Simulation summary

| Crystal | Symmetry | Case | Theory | Remark | Result | experiment |
|---|---|---|---|---|---|---|
| Sc3Ni2Ag | P4/mmm | -2.4% biaxial strain in the (100) plane | DFT (r2SCAN) | - | computed Eg 0.00 eV | - |
| manganese metagermanate (MnGeO3) | R32 | - | rigid-ion Morse (force field) | not the ground state | mean atomic volume 10.4 Å³/atom | MnGeO3 (Pbca): volume = 12.20 Å³/atom (diffraction) |
| Zr3TiS8 | R-3m | at 1 GPa | rev-vdW-DF2 | - | mean atomic volume 21.6 Å³/atom | - |
| ZrMn2Zn3 | P4/mmm | - | MACE-MPA-0 (machine-learned potential) | - | mean atomic volume 15.4 Å³/atom | - |
| CdGd3O | R-3m | - | DFT (PBEsol) | - | a 6.737 Å; unit cell dimension c 8.299 Å; mass per unit volume 9.166 g/cc; mean distance to the closest neighbouring atom 2.583 Å; smallest first-neighbour distance of cadmium 3.368 Å; longest Cd bond length in the first coordination shell 3.381 Å | - |
| B2PSb | I-42d | - | DFT (PBEsol) | - | Debye temperature from elastic constants 652.8 K | - |
| InGaAl3Sb5 | R3m | -3% biaxial strain in the (0001) plane | PET-OMat-S (machine-learned potential) | - | strain-induced change in total energy 18.18 meV per atom; mean in-plane stress (negative in compression) -3.229 GPa | - |
| Cs2RbAsF6 | Fm-3m | - | hybrid DFT (HSE06) | - | a 9.497 Å; mass per unit volume 4.189 g/cc; mean distance to the closest neighbouring atom 2.382 Å | - |